{"compound": "PtZnPb2O6", "space_group": "R3, no. 146", "system": "R3 order with 74% unlike pairs", "method": "PBEsol", "energy relative to the R3 ordering with 68% unlike pairs [meV per atom]": -17.58}
{"compound": "CH3Cl3Sn", "space_group": "Pnma, no. 62", "method": "r2SCAN+D3(BJ)", "cell volume per atom [Å³ per atom]": 19, "expt.": "volume 20.38 Å³/atom (293 K, diffraction)"}
{"compound": "ordered ZrMo1.5W0.5O8", "space_group": "P1, no. 1", "system": "+1% biaxial strain in the (001) plane", "method": "r2SCAN", "remark": "doubtful", "hole effective mass m_h* harmonically averaged over directions [m0]": 2.162}
{"compound": "C6H18B3Cl6N3Pb3", "space_group": "R3c", "method": "HSE06+D3(BJ)", "computed E_g^dir [eV]": 4.439, "Hill-averaged shear modulus G_H [GPa]": 6.40, "Hill-averaged Young's modulus [GPa]": 16.33, "elastic stiffness constant C11 [GPa]": 26.71, "elastic stiffness constant C12 [GPa]": 7.80, "elastic stiffness constant C13 [GPa]": 7.04}